compound & symmetry & case & experiment & functional & remark & result \\
\hline
trigonal strontium calcium arsenide SrCa$_2$As$_2$ & P$\bar{3}$m1, No. 164 & keeping the SrCa$_2$P$_2$ lattice & - & GLLB-SC & - & calculated band gap 3.12 eV \\
rhombohedral intermetallic Ta$_2$CoNi$_3$ & R$\bar{3}$m, No. 166 & - & - & HSE06 hybrid DFT & - & atomic volume 12.5 Å³/atom \\
B2 PdMn & - & -1% equibiaxial strain in (110) & unstrained PdMn (Pm-3m): volume = 15.63 Å³/atom (diffraction) & HISS & not the ground state & atomic volume 15.7 Å³/atom \\
tetragonal Pb$_3$La$_4$GeO$_4$ & I4mm, No. 107 & - & - & DFT (PBEsol) & - & enthalpy of formation -2.15 eV per atom \\